Calculated properties

Compound	Symmetry	Case	lab value	Method	Remark	Result
NaLi2AcP2	P-3m1	-	-	MACE-MPA-0 (machine-learned potential)	-	V/N 21 Å³ per atom
trigonal ScCu₃In₂O₆ (scandium copper indium oxide)	P3̄m1	-	-	GW (G₀W₀@PBEsol)	-	calculated bandgap 1.6 eV
monoclinic Ni-Cu-Ag compound Ni₂CuAg₅	P2/m	-	-	PET-OMat-S (machine-learned potential)	-	V/N 15 Å³ per atom
InGa3Te3S	P3m1	-2% biaxial strain in the (0001) plane	-	r²SCAN+D3(BJ)	-	V/N 29 Å³ per atom
tetragonal BeZn₃Se₄ (beryllium zinc selenide)	I4̄2m	-	-	DD-r²SCANH+SOC	-	calculated minimum direct band gap 3.311 eV
trigonal ScAgTe₂ (scandium silver telluride)	P3̄m1	-	-	PBEsol	-	bulk modulus B_0 62 GPa
hexagonal Mn-Co compound Mn₅Co	P6̄2m	-	-	HSE06	-	density of states N(E) averaged over approximately E_F ± 0.2 eV 0.860 states/eV per atom
tetragonal Mn-Co compound MnCo₄	I4/m	-	-	MACE-MPA-0 (machine-learned potential)	-	bulk modulus B_0 142 GPa
trigonal Ag₂AlGaO₄ (silver aluminum gallium oxide)	P3̄m1	(1,1) superlattice	-	RPA@r²SCAN	-	E_form -1.8 eV atom⁻¹
rhombohedral CuZr₂N (copper zirconium nitride)	R3m	-	-	HSE06	-	calculated bandgap 0.0 eV
monoclinic zirconium trisulfide	P2₁/m	-	-	PET-OMat-S+D3(BJ) (machine-learned potential)	-	V/N 20 Å³ per atom
orthorhombic AgI₂Li₄N	Immm	-	-	DD-r²SCANH	-	calculated bandgap 3.3 eV
monoclinic Ag₃ZrF₇ (silver zirconium fluoride)	Cm	-	-	r2SCAN	-	V/N 15 Å³ per atom
orthorhombic Sc₃GaN₄ (scandium gallium nitride)	Cmmm	(010) plane strained biaxially by -1.5%	-	HSE06	-	calculated minimum direct band gap 1.570 eV
monoclinic Ag₂CdGeS₃Se	Cm	-	-	LDA	without LO-TO splitting	top zone-centre optical mode 365 1/cm
trigonal Se₃Te₃VZr₂	P3m1	-	-	rVV10	-	density of states N(E) averaged over approximately E_F ± 0.2 eV 0.459 states/eV per atom; spin polarisation in the vicinity of the Fermi level 51.09 %; VRH shear modulus G 18.16 GPa; Hill-averaged Young's modulus 45.92 GPa; single-crystal elastic constant C11 75.67 GPa; single-crystal elastic constant C12 25.96 GPa
cubic Hf-Ni-Bi compound HfNiBi	F4̄3m	(110) plane strained biaxially by +1.5%	-	HSE06	without LO-TO splitting	top zone-centre optical mode 188 1/cm
HfMoC2	P63/mmc	-	-	PET-MAD-S 1.6 (machine-learned potential)	-	E_form -0.6 eV atom⁻¹
Y2VFeO2Se4	C2/m	-	-	HISS	doubtful: the cell isn't fully relaxed	density of states N(E) averaged over approximately E_F ± 0.4 eV 0.035 states/eV per atom; spin polarisation in the vicinity of the Fermi level 59.72 %; maximum atom-resolved spin moment 1.637 Bohr magnetons; ΔH_mix relative to YVOSe₂ (C2/m) and YFeOSe₂ (C2/m) -3.949 meV atom⁻¹
hexagonal Y-Zn-Ga compound YZnGa	P6₃mc	under 4 GPa	-	r2SCAN	-	a 4.327 Å; unit-cell edge length c 7.054 Å; crystal density 6.505 g cm⁻³; average nearest-neighbor distance ⟨d_NN⟩ 2.669 Å
rhombohedral MnHfF₆ (manganese hafnium fluoride)	R3̄	-	-	r2SCAN	doubtful	hole effective mass m_h* harmonically averaged over directions 1.912 mₑ
tetragonal Hf-Ti-Zn compound HfTiZn₂	P4mm	lattice fixed to that of HfTiAg₂	-	PBEsol	-	calculated bandgap 0.0 eV
monoclinic B₃Ca₄LaO₁₀	Cm	-	-	r2SCAN	-	calculated minimum direct band gap 4.953 eV
orthorhombic Sr-Ga-Al compound Sr₂Ga₂Al	Immm	-	-	HSE06	-	E_form -0.3 eV atom⁻¹
cubic Hf-Ta-Nb-Au compound HfTaNbAu	F4̄3m	-	-	PBEsol	-	elastic Debye temperature θ_D 260.1 K
hexagonal CMn₂Sb	P6₃/mmc	lattice fixed to that of Nb₂CSb	-	LDA	-	calculated bandgap 0.0 eV
tetragonal Fr₃ScF₆ (francium scandium fluoride)	I4/m	lattice fixed to that of Fr₃LuF₆	-	r2SCAN	-	total (electronic + ionic) dielectric constant 12
trigonal Ba₃CaRu₂O₉ (barium calcium ruthenium oxide)	P3̄m1	-	Ba3CaRu2O9 (P63/mmc): volume 14.60 Å³/atom (diffraction)	MACE-MPA-0 (machine-learned potential)	-	V/N 15 Å³ per atom
trigonal HfSe₆Te₂Zr₃	P3m1	(0001) plane strained biaxially by -0.75%	-	r²SCAN+D3(BJ)	without LO-TO splitting	top zone-centre optical mode 264 1/cm
triclinic BaHfSe₃ (barium hafnium selenide)	P1̄	-	-	r2SCAN	-	E_form -1.9 eV atom⁻¹
tetragonal Au₄SnSb (gold tin antimonide)	P4mm	-	-	HSE06	doubtful: it relaxed to a cell whose proportions differ from the given one's by over 8%	E_form 0.0 eV atom⁻¹
LaBiCu2O2Te2	P4mm	-	-	PBEsol	-	crystal density 8.177 g cm⁻³; average nearest-neighbor distance ⟨d_NN⟩ 2.485 Å; a 4.078 Å; unit-cell edge length c 9.306 Å; average distance from the Bi site to its 4 nearest neighbors 2.348 Å